DFT results

| compound | space group | system | experimental value | method | result |
|---|---|---|---|---|---|
| SrZn₂ | Fd-3m | - | - | r2SCAN | mass density 5.41 g cm⁻³; formation energy with respect to competing phases 84 meV/atom; cohesive energy (E_coh) 1.74 eV per atom; DOS at the Fermi level 0.65 per eV per atom |
| MgSn₂F₆ | P3m1 | - | - | r2SCAN+rVV10 | E_f -2.89 eV per atom |
| alpha-CrO(OH) | R3m | - | - | PBEsol+U+V (U and V by linear response) | maximum atomic moment m_max within PBEsol+U+V 2.47 μ_B |
| FePO₄ | C222 | compare: structure | - | PBEsol against the same structure | E − E_ref (PBEsol, ref: lower-energy structure in the trial report) 18 meV/atom |
| Pd₂AgSi | P4/mmm | - | - | r2SCAN | mass density 9.76 g cm⁻³; formation energy with respect to competing phases 124 meV/atom; cohesive energy (E_coh) 4.32 eV per atom; DOS at the Fermi level 0.24 per eV per atom |
| VReCl6 | P312 | - | - | r2SCAN+U | E_f -1.16 eV per atom |
| BaLu₂F₈ | C2/c | - | - | PBE0 | E_f -4.16 eV per atom |
| KSbF₆ | R-3 | - | - | r2SCAN | calculated minimum direct band gap 6.50 eV |
| Ge₂Sb₂Te₄Se | P3m1 | - | - | r2SCAN+D4 | E_f -0.10 eV per atom |
| ZrWC₂ | R-3m | spin polarisation off | - | PBE | calculated electronic band gap 0.00 eV |
| RbVO2 | I-42d | - | - | r2SCAN+rVV10 | mass density 4.24 g cm⁻³; cohesive energy (E_coh) 5.11 eV per atom; DOS at the Fermi level 0.03 per eV per atom |
| Na₂PdC₂ | Immm | - | Na2PdC2 (P-3m1): smallest direct gap 2.09 eV (powder, diffuse reflectance) | HSE06 | calculated minimum direct band gap 1.89 eV |
| Ra₂CaBr₆ | P2₁/c | - | - | r2SCAN+rVV10 | E_f -2.42 eV per atom |
| Zr₅In₃Ga | P6₃/mcm | - | - | r2SCAN | net magnetic moment μ 0.00 μB/atom |
| ScHf₂B₆ | P6₃/mmc | - | - | r2SCAN | V/N 9.9 Å^3/atom |
| Ba₂ZnO₂Te | P4/mmm | - | - | r2SCAN+rVV10 | net magnetic moment μ 0.00 μB/atom |
| La₂CoCrO₆ | Fm-3m | - | - | r2SCAN | E_f -2.84 eV per atom |
| Na3As | Fm-3m | - | - | DD-RSH-CAM with spin-orbit coupling | calculated energy by which the lowest direct gap exceeds the band gap with the DD-RSH-CAM functional 0.00 eV |
| Ba₃SiO | Pm-3m | - | Ba3SiO (orthorhombic inverse perovskite, Pnma): band gap 0.62 eV (ceramic, 300 K, diffuse reflectance) | HSE06 | calculated electronic band gap 0.00 eV |
| trigonal Cr₂S₃ | - | - | density 3.87 g/cm³ (hexagonal); Cr2S3 (phase not stated): cohesive energy 4.05 eV per atom (heats of formation) | r2SCAN | mass density 3.85 g cm⁻³; formation energy with respect to competing phases -54 meV/atom; cohesive energy (E_coh) 4.21 eV per atom |
| Lu₂TaIr₅Si₂ | P4/mbm | - | - | PBE | E_f -0.88 eV per atom |
| Y₅Re₂O₁₂ | C2/m | - | - | PBE | mass density 6.63 g cm⁻³; formation energy with respect to competing phases -23 meV/atom; cohesive energy (E_coh) 6.82 eV per atom |
| Ba₂SrV₂O₈ | R-3m | compare: mixture | - | RPBE | V0 (RPBE) 16.59 Å^3/atom; energy of formation E_f at the RPBE level -2.738 eV per atom |
| La₄N₂S₃ | Pnnm | - | - | r2SCAN+rVV10 | E_f -2.24 eV per atom |
| LiHSe | R-3 | - | - | PBE | E_f -0.61 eV per atom |
| HoAu4 | P21/m | - | - | PBE | K0 112 GPa |
| CuFe₂TiS₄ | P-42c | - | - | r2SCAN | site magnetic moment (max.) 3.00 μ_B; μ0M 0.00 T; magnitude of the spin polarization at the Fermi level 21 %; energy of the lowest non-ferromagnetic order relative to the ferromagnetic state -33 meV per magnetic atom |
| zinc blende CaTe | - | - | CaTe (Fm-3m): volume 31.93 Å³/atom (diffraction) | HSEsol | V/N 43.4 Å^3/atom |
| PaAl₃ | Pm-3m | - | - | r2SCAN | K0 99 GPa |
| Co₄NiRu | P-6 | - | - | r2SCAN | site magnetic moment (max.) 1.99 μ_B; μ0M 1.53 T; magnitude of the spin polarization at the Fermi level 42 %; energy of the lowest non-ferromagnetic order relative to the ferromagnetic state 78 meV per magnetic atom |
| Y4Th3O12 | P1 | - | - | r2SCAN | net magnetic moment μ 0.00 μB/atom |
| Cs3LiPb5 | I4mm | - | - | r2SCAN with spin-orbit coupling | r2SCAN VBM valley splitting 0.000 meV |